## AlGaO3 (C2/c, monoclinic), +1.6% biaxial strain parallel to (001), zero out-of-plane strain
PET-OMAD-S (machine-learned potential) results
strain energy: 6.648 meV per atom
mean in-plane stress σ∥ (positive = tensile): 6.453 GPa

## LiNbO3-type MgTiO3 (R3c, rhombohedral), under uniaxial strain of +1.5% in the [1-100] direction
HSE06+BSE results
binding energy of the first direct exciton: 0.902 eV
energy of the first bright exciton: 4.492 eV
589 nm refractive index with excitonic contributions included: 2.291
measured: unstrained MgTiO3 (geikielite (hexagonal), R-3): refractive index = 2.19 (mean index)

## GaAlSe2 (P-6m2), -3% biaxial strain in the (0001) plane
rMGGAC results
harmonic mean of the directional hole effective masses: 0.589 m₀
optical transition energy (median): 6.072 eV

## MgCuAlTe3 (Cm, monoclinic)
WC results
remark: doubtful: it includes the strain energy of another functional's geometry
formation energy from the elements: -0.40 eV per atom

## La2Ni4Sb2CN (C2/m), +1.5% uniaxial strain along [010]
HSE06 results
atomic volume: 16.5 Å^3/atom

## CaCrRh2 (P4/mmm, tetragonal)
r2SCAN-L results
electronic density of states near the Fermi level (within about 0.2 eV): 0.766 states/eV per atom
average vF: 3.245 10⁵ m/s
spin polarization around the Fermi energy: 30.23 %
max. atomic spin moment ms: 2.359 μ_B

## PtTl2F6 (P-3m1, trigonal), under uniaxial strain of -3% in the [1-100] direction
r2SCAN results
reflectivity R(λ = 589 nm): 12.57 %
refractive index n (λ = 589 nm): 2.098
absorption index k at 589 nm: 0.000
refractive index n (λ = 193 nm): 2.354
absorption index k at 193 nm: 0.946

## C4H3Cl2NS (P21/c, monoclinic)
HSE06+D3(BJ) results
atomic volume: 14.5 Å^3/atom
measured: volume = 15.05 Å³/atom (293 K, diffraction)

## AlB4NP4 (R3m), at 5 GPa
HISS results
electronic density of states near the Fermi level (within about 0.2 eV): 0.109 states/eV per atom

## AgAuBi8 (C222, orthorhombic), at the lattice parameters of AgAuSn8
MS2 results
remark: doubtful
electronic density of states near the Fermi level (within about 0.2 eV): 0.451 states/eV per atom

## WCr4Al (F-43m, cubic)
PET-OMat-S (machine-learned potential) results
formation energy from the elements: -0.04 eV per atom

## Cu3AuAg2Zn8 (Pm, monoclinic)
WC results
remark: doubtful: the cell's symmetry or starting geometry may have kept it from a lower structure
electronic density of states near the Fermi level (within about 0.4 eV): 0.248 states/eV per atom